At the r2SCAN level, hexagonal ordered TiZnIn0.5Ga0.5 (space group P-6m2) shows a volume per atom of 16.3 Å^3/atom. At the HSE06 level, trigonal KScS2 (space group P-3m1) shows a volume per atom of 23.3 Å^3/atom. As measured, KScS2 (R-3m) has a volume of 22.76 Å³/atom (292 K, diffraction). According to r2SCAN, AlBP2 (space group Pmn21) has a volume per atom of 15.7 Å^3/atom. At the HSE06 level, hexagonal ZrOsSn (space group P-62m) shows a volume per atom of 19.1 Å^3/atom. According to r2SCAN, orthorhombic BaNiAs2 (space group Cmcm) has a volume per atom of 21.6 Å^3/atom. According to r2SCAN+SOC, tetragonal CaAl2Ga4 (space group I4/mmm) has a volume per atom of 18.6 Å^3/atom. According to r2SCAN, BCT-zinc(II) oxide (ε_[001] = +2.4%, uniaxial) has a volume per atom of 12.4 Å^3/atom. In the lab, unstrained ZnO (P63mc) shows a volume of 11.90 Å³/atom (293 K, diffraction). At the GFN1-xTB (tight binding) level, rhombohedral InGa3Al3P7 (space group R3m) shows a volume per atom of 22.4 Å^3/atom. According to PET-OMat-S (machine-learned potential), orthorhombic WMoIrCo (space group Pmmm) ((001) in-plane biaxial strain of +1.2%) has a volume per atom of 14.3 Å^3/atom. According to SevenNet-0 (machine-learned potential), tetragonal Mg2YFe2 (space group I4/mmm) has a volume per atom of 19.6 Å^3/atom. According to rSCAN, tetragonal AgCuZnSiSe4 (space group I-4) has a volume per atom of 22.6 Å^3/atom. According to r2SCAN+D3(BJ), LiTaIrAl (space group F-43m) (+3% biaxial strain in the (001) plane) has a volume per atom of 14.6 Å^3/atom. According to PET-MAD-S 1.6+D3(BJ) (machine-learned potential), delafossite silver aluminum oxide (space group R-3m) has a volume per atom of 10.9 Å^3/atom. Measurements on AgAlO2 (P63/mmc) find a volume of 11.09 Å³/atom (diffraction). According to PET-MAD-S 1.6 (machine-learned potential), orthorhombic BaNbB4 (space group Cmmm) has a volume per atom of 11.8 Å^3/atom. At the SG4 level, monoclinic ordered Lu2S2Te0.5Se0.5 (space group C2/m) shows a volume per atom of 26.0 Å^3/atom. At the PET-OMAD-S (machine-learned potential) level, monoclinic PbSi3 (space group C2/m) shows a volume per atom of 24.1 Å^3/atom. At the HSE06 level, tetragonal Ti4Ga3Hg (space group I4/mmm) shows a volume per atom of 16.2 Å^3/atom. At the MACE-MPA-0 (machine-learned potential) level, Ba3As2O8 (space group R-3m) shows a volume per atom of 16.3 Å^3/atom. Experiment gives it a volume of 15.63 Å³/atom (diffraction). According to PET-MAD-S 1.6+D3(BJ) (machine-learned potential), In7AlAs8 (space group R3m) has a volume per atom of 27.3 Å^3/atom. According to HSE06, rhombohedral ordered Cd0.2Zn0.8O (space group R3m) has a volume per atom of 12.7 Å^3/atom. According to r2SCAN, Mn4HgSeTe4 (space group I-4) (remark: not the ground state) has a volume per atom of 31.4 Å^3/atom. According to r2SCAN, HfNbSn (space group I4mm) has a volume per atom of 20.3 Å^3/atom. According to PET-OMat-S (machine-learned potential), HgSb2Te2Cl2 (space group C2/m) has a volume per atom of 33.6 Å^3/atom. At the GFN1-xTB (tight binding) level, rhombohedral ordered Sn0.2Ge0.8 (space group R3m) shows a volume per atom of 25.9 Å^3/atom.